When Pt3Cd3Ga2 (space group Pmm2) (-0.8% axial strain in the [001] direction) is calculated with PBE, the volume is 18 Å3/atom.
We ran PET-OMAD-S (machine-learned potential) on CsCl-type CsBr (space group Pm-3m) (-1.2% biaxial strain in the (110) plane) and found that its lowest ω_opt(Γ) (< 0 if imaginary) is 65.77 cm⁻¹.
We ran GLLB-SC on tetragonal strontium hafnate (space group I4/mcm) and found that its calculated energy band gap is 7.2 eV. As measured, SrHfO3 (cubic perovskite, Pm-3m) has a band gap of 6.1 eV.
We ran PBE+D3(BJ) on ZrSnSe4 (space group P-3m1) (ε_biax = +2.4% in the (0001) plane) (remark: doubtful: the gap is so narrow that the bands may be inverted) and found that its orientationally averaged effective hole mass (harmonic average) is 0.414 mₑ.
When ordered Sn0.5Si0.5O2 (space group Fmmm) is calculated with HSE06@PBE, the calculated lowest direct band-gap energy E_dir is 4.028 eV.
We ran PBE on reidite (zirconium silicate) (space group I41/a) (ε_biax = +0.5% in the (001) plane) and found that its strain along the (001) plane normal is -0.469 %.
We ran PBE on Au5Ag6Al3 (space group P3m1) (cell parameters taken from Au5Ag6In3) and found that its average DOS within approximately ±0.4 eV of the Fermi level is 0.270 states/eV per atom.
When TaMoSTe3 (space group P3m1) is calculated with PBE (remark: doubtful: it includes the strain energy of another functional's geometry), the E_form is -0.4 eV/atom.
We ran vdW-DF-cx on RuNiSi4 (space group R-3m) (at 8 GPa) and found that its calculated energy band gap is 0.0 eV.
When B2 BePd (space group Pm-3m) is calculated with PBE, the average DOS within approximately ±0.2 eV of the Fermi level is 0.415 states/eV per atom and the Fermi-surface average of vF is 5.635 10⁵ m/s.
When Fe3Ni2 (space group C2/m) (-2.25% uniaxial strain along [001]) is calculated with PBE, the magnetic moment is 1.8 μ_B/atom. As measured, unstrained Fe0.6Ni0.4 (alloy, Fm-3m) has a saturation moment per atom of 1.673 μB (5 K, SQUID magnetometry).
We ran PBE+U on V2Bi2Ga2O9 (space group Pbam) and found that its E_form is -2.2 eV/atom.
We ran LDA on CuFe7C2 (space group P4/mmm) (ε_biax = -1.5% in the (001) plane) (remark: doubtful) and found that its electronic density of states at the Fermi level N(EF) is 0.609 states/eV per atom and its elastic strain energy is 8.532 meV atom⁻¹.
We ran PBE on PtFeNi2 (space group R3m) and found that its density ρ is 12.09 g/cc, its ⟨dNN⟩ is 2.533 Å, its length of lattice vector a is 2.640 Å, its cell length c is 25.14 Å and its average Fe-site bond length (12 nearest neighbors) is 2.615 Å.
When alpha-germanium is calculated with PBEsol, the K0 is 67 GPa. Measurements on it find a bulk modulus of 77 GPa (experimental reference value).
When ordered Mg0.5Zn0.5O (space group R-3m) (ε_biax = -2% in the (0001) plane) is calculated with rigid-ion Morse (force field), the volume is 9 Å3/atom.
We ran PBEsol on paraelectric lithium niobate (space group R-3c) (ε_biax = -1.5% in the (0001) plane) and found that its elastic strain energy is 4.323 meV atom⁻¹ and its half-trace of the in-plane stress tensor (compression negative) is -4.485 GPa.
We ran LDA on MnSbS3 (space group C2/m) (remark: doubtful) and found that its me* is 0.74 mₑ.
When RuCoSi2 (space group P21) (ε_biax = -2% in the (001) plane) is calculated with PBEsol, the length of lattice vector a is 4.469 Å, the lattice parameter b is 4.469 Å, the cell length c is 4.661 Å, the density ρ is 7.712 g/cc, the ⟨dNN⟩ is 2.314 Å and the shortest Co–X distance (X in the first shell) is 2.308 Å.
We ran PBE on ordered Sn0.5Ge0.5O2 (space group Cmmm) (+1.5% [010] uniaxial strain, lateral dimensions fixed) (remark: without LO-TO splitting) and found that its ω_max(Γ) is 727 cm⁻¹.
We ran PBE on ordered Sn0.5Ge0.5C7 (space group P-4m2) (at a pressure of 8 GPa) and found that its volume is 7 Å3/atom.
We ran r²SCAN on In2PAs (space group P-4m2) and found that its calculated lowest direct band-gap energy E_dir is 0.527 eV.
When a two-dimensional (2D) nanosheet of SnGeS2TeSe (+2% in-plane uniaxial strain perpendicular to the shortest lattice vector) is calculated with PBE+rVV10L, the calculated energy band gap is 0.0 eV.
When phenacite-type germanium nitride (ε_biax = +2.4% in the (0001) plane) is calculated with PBEsol (remark: doubtful), the orientationally averaged effective hole mass (harmonic average) is 2.691 mₑ and the elastic strain energy is 17.08 meV atom⁻¹.
We ran PBE+D3(BJ) on SnSeTe (space group P63mc) and found that its volume is 27 Å3/atom.
When BiLiOS (space group P4/nmm) is calculated with vdW-DF-cx, the me* is 0.25 mₑ.
We ran PET-OMAD-S (machine-learned potential) on β-nickel monoaluminide (+1% axial strain in the [111] direction) and found that its volume is 12 Å3/atom. As measured, unstrained NiAl (Pm-3m) has a volume of 11.96 Å³/atom (diffraction).
We ran LDA on TiSnSi2O8 (space group C2) (remark: doubtful: the cells may differ in a second way, such as a distortion that only some of them made, so their differences needn't come from the stated change) and found that its volume is 18 Å3/atom.
We ran PBEsol on AlBN2 (space group P3m1) (at 8 GPa) and found that its lowest ω_opt(Γ) (< 0 if imaginary) is 300.2 cm⁻¹ and its mean electronic dielectric constant ε∞ is 4.904.
We ran PBEsol on Ta4CN (space group P312) (-1.6% biaxial strain in the (11-20) plane) and found that its average DOS within approximately ±0.4 eV of the Fermi level is 0.318 states/eV per atom, its elastic strain energy is 11.74 meV atom⁻¹ and its half-trace of the in-plane stress tensor (compression negative) is -8.954 GPa.
We ran LDA on ScVC2 (space group R-3m) (ε_biax = -0.75% in the (0001) plane) and found that its average DOS within approximately ±0.2 eV of the Fermi level is 0.213 states/eV per atom, its Fermi-surface average of vF is 4.107 10⁵ m/s, its elastic strain energy is 1.774 meV atom⁻¹ and its half-trace of the in-plane stress tensor (compression negative) is -3.676 GPa.
When PtMnSTe (space group R3m) is calculated with vdW-DF-cx, the magnetic moment is 0.8 μ_B/atom.